Simulation summary

With r²SCAN+rVV10, we obtain for Re2P in Pnma, No. 62 an elastic constant C33 of 538 GPa, an elastic constant C44 of 228 GPa and an elastic constant C66 of 192 GPa. Calculations on SnNiZr half-Heusler (on the r2SCAN structure) with HISS yield a theoretical least direct gap of 1.39 eV. When it is measured, the smallest direct gap is 1.0 eV (half-Heusler, single crystal, optical reflectivity with Kramers-Kronig analysis). With AM05, we obtain for orthorhombic BeSiN2 in Pna2_1, No. 33 an elastic constant C33 of 511 GPa, an elastic constant C44 of 154 GPa and an elastic constant C66 of 180 GPa. With B3LYP, we obtain for Li2WO4 in R-3 a theoretical least direct gap of 7.11 eV. With PBE0, we obtain for Sn2RbBr5 in I4/mcm, No. 140 (on the r2SCAN+rVV10 structure) a theoretical band gap of 3.69 eV. As measured, Sn2RbBr5 (I4/mcm) has a band gap of 3.08 eV (powder, diffuse reflectance). With r2SCAN meta-GGA, we obtain for Pb3Zr5 in P6_3/mcm, No. 193 a volume of 23.6 Å³/atom. Experiment gives Pb3Zr5 (P63/mcm) a volume of 23.04 Å³/atom (diffraction). Calculations on zinc-blende GaP with rVV10 yield a longitudinal speed of sound of 5.98 km/s, a transverse speed of sound of 3.56 km/s and a Debye temperature of 421 K. In the lab, it shows a longitudinal speed of sound of 6.32 km/s (298 K), a transverse speed of sound of 3.75 km/s and a Debye temperature of 446 K (sphalerite). With r2SCAN meta-GGA, we obtain for C15 HfV2 in Fd-3m a spin moment of V of 1.06 μB.